{"compound": "Al₃As₂Sb", "space_group": "I-4m2", "method": "r²SCAN", "modulus of rigidity (Hill average) [GPa]": 40.08, "polycrystalline Young's modulus (Hill) [GPa]": 100.7, "single-crystal elastic constant C11 [GPa]": 129.6, "single-crystal elastic constant C12 [GPa]": 25.81, "single-crystal elastic constant C13 [GPa]": 50.57}
{"compound": "BaCuP", "space_group": "P6₃/mmc", "system": "in the SrCuP lattice", "method": "GGA-PBE", "mean nearest-neighbour distance [Å]": 2.659, "avg. NN distance at the Ba site (12 neighbors) [Å]": 3.205}
{"compound": "InAlO₃", "space_group": "Pm-3m", "system": "pressurized to 6 GPa", "method": "revPBE", "atomic volume [A^3/atom]": 10.1}
{"compound": "HgZnCl₄", "system": "free-standing 2D crystal", "method": "HSE", "calculated E_gap [eV]": 3.80}
{"compound": "Rb2NiTe2", "space_group": "Immm", "system": "+1% uniaxial strain along [010]", "method": "MACE-MPA-0 (machine-learned potential)", "atomic volume [A^3/atom]": 35.1}
{"compound": "wurtzite InAs", "space_group": "P63mc", "method": "r²SCAN", "D_calc [g/cm³]": 5.530, "mean nearest-neighbour distance [Å]": 2.643, "lattice parameter a [Å]": 4.311, "unit cell dimension c [Å]": 7.081, "avg. NN distance at the As site (4 neighbors) [Å]": 2.645, "experiment": "a = 4.274 Å (wurtzite); InAs (zincblende, F-43m): density 5.67 g/cm³ (300 K)"}
{"compound": "GeSn₅N₈", "space_group": "I-4", "method": "GGA-PBE", "remark": "doubtful: the gap is so narrow that the bands may be inverted", "hole conductivity effective mass (directional harmonic mean) [m₀]": 1.699}
{"compound": "NaCl-type CsBr", "system": "(001) biaxial strain, ε = -3%", "method": "GGA-PBE", "remark": "without LO-TO splitting", "highest optical phonon frequency at Γ [cm⁻¹]": 81, "experiment": "unstrained CsBr (Pm-3m): highest zone-centre phonon 76.39 cm⁻¹ (measured phonon dispersion)"}
{"compound": "CrB₂", "space_group": "P6₃/mmc", "system": "pressurized to 8 GPa", "method": "GGA-PBEsol", "atomic volume [A^3/atom]": 7.5, "experiment": "CrB2 (P6/mmm) at ambient pressure: volume 7.82 Å³/atom (diffraction)"}
{"compound": "NiPt₂", "space_group": "Fm-3m", "method": "revPBE", "total magnetic moment per atom [Bohr magnetons per atom]": 0.61}
{"compound": "LaPbAlTiO₆", "space_group": "F-43m", "method": "GGA-PBE", "atomic volume [A^3/atom]": 11.8}
{"compound": "Al4As3P", "space_group": "P-43m", "method": "SCAN", "electron effective mass [m₀]": 0.30}
{"compound": "In₃Ga₂As₂Sb₃", "space_group": "R3m", "method": "PET-OMAD-S (machine-learned potential)", "B0 [GPa]": 47}
{"compound": "Ru₆Ir", "space_group": "P-3m1", "system": "pressurized to 6 GPa", "method": "LDA", "density of states N(E) averaged over approximately EF ± 0.4 eV [states/eV per atom]": 0.799}
{"compound": "Sc₂Hf₃C₄O", "space_group": "R3m", "method": "MACE-MPA-0 (machine-learned potential)", "formation energy [eV/atom]": -1.28}
{"compound": "CaMg2Bi2", "space_group": "P-3m1", "method": "GGA-PBEsol", "atomic volume [A^3/atom]": 29.5, "experiment": "volume 29.57 Å³/atom (173 K, diffraction)"}